Computed values

* monoclinic silicon disulfide (P2₁/c, no. 14): r2SCAN+rVV10 heat of formation -0.75 eV atom⁻¹ [expt.: SiS2 (Ibam): formation enthalpy -250 kJ/mol (298 K, thermochemical tables)]
* monoclinic Ir₂La₆TeSe₃ (C2/m, no. 12), (112̄) face, terminated by Ir2La6TeSe3 over Ir2La6TeSe3: r2SCAN+rVV10 average surface stress (fxx + fyy)/2 (positive in tension) 1.0 N/m
* 2H-YCuO2 (P63/mmc), C on O's site: r2SCAN with HSE06 band edges (remark: further charges may be stable) 300 K emission peak width (FWHM) for capture of a VBM hole by the -1 charge state 0.44 eV
* η-Ta₂N₃, interstitial nitrogen diffusion, path: the easiest: r2SCAN on a learned potential's paths diffusion energy barrier 0.97 eV
* rhombohedral barium metasilicate (R3̄m, no. 166), hydrogen at an interstitial site, in the growth environment that most promotes this defect: r2SCAN with HSE06 band edges E_form (EF at midgap) 1.52 eV
* eulytite-type bismuth germanate, native oxygen interstitial: r2SCAN with HSE06 band edges (remark: further charges may be stable) unpaired electron number in the q = +1 state 1, unpaired electron number in the q = 0 state 0.00, unpaired electron number in the q = -2 state 0.00
* trigonal WTiCoO₆ (P3̄1c, no. 163), (21̄1̄4) face, terminated by a half layer of O over O, a half layer of O and CoTiW, from the bulk band edges: r2SCAN+U CBM depth below vacuum 5.23 eV
* BaSi7P10 (P1), interstitial P: r2SCAN with HSE06 band edges (remark: further charges may be stable) emission FWHM at 300 K for electron capture in charge state +3 0.28 eV
* hexagonal InCuEr (P6̄2m, no. 189), (0001) face, terminated by Cu₂In₃ over Er₃Cu and, on the other side, terminated by Er₃Cu over Cu₂In₃: r²SCAN mean surface energy γ 1.39 J/m², average tensile surface stress (τ11 + τ22)/2 1.3 N/m
* monoclinic barium azide (P2₁/m, no. 11), hydrogen at an interstitial site: r2SCAN with HSE06 band edges ZPL of the conduction-band-to-defect transition (initial charge state +1) 2.95 eV, relaxation energy for electron capture in charge state +1 1.96 eV, mean phonon energy Eph for capture of an electron by the +1 charge state 73 meV, classical CC-diagram barrier to nonradiative electron trapping by a defect of charge +1 0.13 eV, peak photon energy emitted if electron capture by the +1 charge state is radiative 0.99 eV, emission FWHM at 300 K for electron capture in charge state +1 0.95 eV
* monoclinic Al₂Si₂O₉H₄ (Cc, no. 9): r2SCAN+rVV10 V/N 9.6 Å³ per atom [expt.: volume 9.67 Å³/atom (diffraction)]
* Ba₃VPO₈ (R3̄m, no. 166), statistically disordered mixed crystal: r²SCAN V/N 15.3 Å³ per atom
* monoclinic V₅La₄Si₄O₂₂ (C2/m, no. 12): r²SCAN V/N 11.8 Å³ per atom
* stillwellite-type LaSiBO₅ (P3₁, no. 144), silicon-on-boron antisite defect: r2SCAN with HSE06 band edges transition level ε(+/−) measured from the VBM 5.09 eV, transition level ε(+/−) measured down from the CBM 2.08 eV
* tellurite (tellurium dioxide), (001) face, terminated by a half layer of Te over a half layer of O, a half layer of O, a half layer of Te and Te, from the bulk band edges: HSE06 ionisation energy 5.80 eV
* tetragonal GaAg₂BS₄ (I4̄, no. 82), (110) face, terminated by S over AgB, from the bulk band edges: r²SCAN CBM depth below vacuum 3.86 eV